Calculated properties

Zn₃In [P6₃/mmc] | r²SCAN+rVV10 | atomic volume: 17 Å3/atom
Zr₅PtPb₂ [I4/mcm] | r²SCAN | atomic volume: 22 Å3/atom
Rb2WO2F4 [Ama2] | r²SCAN | atomic volume: 17 Å3/atom
Li5Nb5Rh5Tl2In3 [R3m] | r²SCAN+rVV10 | atomic volume: 16 Å3/atom
Al₃NbO₆ [P6₃/mmc] | r²SCAN+rVV10 | atomic volume: 10 Å3/atom
LuBeCrO4 [Pnma] | r²SCAN | atomic volume: 11 Å3/atom
KCaICl₄ [Imma] | HSEsol | atomic volume: 32 Å3/atom
ordered K₀.₈₇₅Na₀.₁₂₅Sn₀.₂₅Ge₀.₇₅ [Pa-3] | r²SCAN | atomic volume: 35 Å3/atom
AgGa₂AsP₄ [I-42m] | HSE06+D3 | atomic volume: 20 Å3/atom
CaTe2 [Pnnm] | r²SCAN | atomic volume: 37 Å3/atom
GdTiMoO₆ [Pmc2₁] | r²SCAN+U | atomic volume: 12 Å3/atom
La2NiMnO6 [P21/c] | r²SCAN+U | atomic volume: 12 Å3/atom
Tc₄Os₄CN [P-6m2] | r²SCAN | atomic volume: 12 Å3/atom
Cs₂Zn₃Te₄ [Ibam] | r²SCAN | atomic volume: 35 Å3/atom
BiCoO(PO₄) [P2₁/c] | r²SCAN+U | atomic volume: 13 Å3/atom; vs expt.: volume = 12.66 Å³/atom (diffraction)
Sn(OH)N [Cmc21] | HSE06+D3 | atomic volume: 11 Å3/atom
ordered ZnGa₀.₅Al₀.₅ [P4/mmm] | r²SCAN | atomic volume: 15 Å3/atom
NbNi₂Zn [Fm-3m] | revTPSS | atomic volume: 13 Å3/atom
Li2MgHf6Zr3N12 [P-3m1] | r²SCAN | atomic volume: 11 Å3/atom
LiIn2AsSe2 [I-4m2] | r²SCAN | atomic volume: 27 Å3/atom
YTa₃S₆ [P6₃22] | HSE | atomic volume: 20 Å3/atom
Sr5Rh2Pd2Ge4H5F [I-4m2] | r²SCAN | atomic volume: 18 Å3/atom
SrBi₄Ta₂O₁₁Te [Pmc2₁] | r²SCANh | atomic volume: 15 Å3/atom
W₃B₂C₂ [P6₃/mmc] | r²SCAN | atomic volume: 10 Å3/atom
MgHgS2 [C2/m] | HSE | atomic volume: 23 Å3/atom
V2O [P42/mnm] | r²SCAN | atomic volume: 11 Å3/atom
BO [Pnnm] | r²SCAN | atomic volume: 11 Å3/atom
AgZnPS4 [I-4] | r²SCAN+rVV10 | atomic volume: 22 Å3/atom; vs expt.: AgZnPS4 (Pna21): volume = 20.59 Å³/atom (diffraction)
CdZnI4 [I41cd] | r²SCAN | atomic volume: 42 Å3/atom
Ti₂CH₂ [P-3m1] | optB86b-vdW | atomic volume: 8 Å3/atom
VNiPt₂ [I4/mmm] | r²SCAN | atomic volume: 14 Å3/atom
ZnSb2O4 [P21/c] | r²SCAN+rVV10 | atomic volume: 15 Å3/atom; vs expt.: ZnSb2O4 (P42/mbc): volume = 15.28 Å³/atom (diffraction)